Ta4Mo2SiCN4 (Imm2) by revTPSS => density of states within about 0.4 eV of the Fermi level 0.345 states/eV per atom
SiGe3O8 (#71) by DFT (PBE) (remark: doubtful: it includes the strain energy of another functional's geometry) => formation energy -1.70 eV/atom
ZrHfO4 (010) (#59), 7.2-Å-thick slab by DFT (PBE) (remark: doubtful: it includes the strain energy of another functional's geometry) => surface energy 1.02 J/m2
ZnMg7S8 (#65), substitutional Bi impurity at the Mg site (site 1 of 4), sublattice concentration 1/21 by r2SCAN meta-GGA => substitution energy 4.89 eV
CV2 (10-10) (#164), 9.9-Å-thick slab by PET-OMat-S (machine-learned potential) => surface energy 3.16 J/m2
PtNi3, (111) film, about 8 Å thick, with Mn for the outermost Pt by DFT (PBE) => net magnetic moment 1.01 μB/atom
diamond-cubic Ge (111), H-terminated 16.4 Å slab by DFT (PBEsol) => ionization energy 4.35 eV
1T-SnSe2 (P-3m1) by PBE+D3(BJ) => lattice constant a 3.840 Å, lattice constant c 6.007 Å, density 5.989 g/cm³, mean distance to the nearest neighbour 2.730 Å, mean distance from Sn to its 6 nearest neighbours 2.730 Å; vs measured: a = 3.83 Å (CdI2-type layered, single crystal, HRTEM), density = 6.01 g/cm³ (trigonal)
Mo2W2TaC5 (#156), substitutional Nb impurity at the W site (site 1 of 2), sublattice concentration 1/8 by optB86b-vdW => density of states within about 0.4 eV of the Fermi level 0.330 states/eV per atom
RuIr3O8 (Cmmm) by MACE-MPA-0 (machine-learned potential) => formation energy -1.00 eV/atom
Hf2MgO5 (#63) by r2SCAN meta-GGA => volume 13.1 Å³/atom
Sn2S3Se (#8), nanosheet, 3-layer by PBE+D3 (remark: doubtful) => electron affinity 5.31 eV
rock-salt CsCl (Fm-3m), (001) surface, 10.3 Å film by DFT (PBEsol) => electron affinity 1.11 eV
GaCuSSe (010) (#9), 7.7-Å-thick slab by DFT-LDA => ionization energy 5.38 eV
Ni2CeSiGe (#107) by SevenNet-l3i5 (machine-learned potential) => bulk modulus 123 GPa
rhombohedral BN, neutral N-site vacancy, N-rich limit, 50-atom supercell by MACE-MPA-0 (machine-learned potential) (remark: doubtful: it includes the strain energy of another functional's geometry) => formation energy 6.39 eV
WTaC (11-20) (#156), 7.7-Å-thick slab by DFT (PBEsol) => mean distance to the nearest neighbour 2.087 Å, distance between the film's outermost nuclei 6.169 Å, shortest distance between two atoms 2.031 Å
Pb6SiO8 (#186) by DFT (PBEsol) => lattice constant a 7.469 Å, lattice constant c 12.20 Å
Ge5Si3 (#160), substitutional Al impurity at the Si site (site 1 of 3), sublattice concentration 1/12 by GFN1-xTB (tight binding) => calculated gap between filled and empty levels 0.000 eV
BiSbSeTe2 (#160), nanosheet, 2-layer by DFT-LDA (remark: doubtful) => electron affinity 4.83 eV
WTaS3Se (#156), neutral W-site vacancy, relative to the pure elements, supercell of 24 atoms by PBE+D3(BJ) => formation energy 5.24 eV
Al2GaSb3, (11-20)-cut slab, approximately 9 Å thick, {110} in cubic notation, with phosphorus replacing the outermost antimony by DFT (PBEsol) => ionization energy 5.04 eV
Sb2OS2 (#12), nanosheet, 1 monolayer by r²SCAN+D3(BJ) => mean electron effective mass 0.56 m_e
BAlP2 (11-20) (#160), 8.8-Å-thick slab by MACE-MPA-0 (machine-learned potential) => surface energy 0.39 J/m2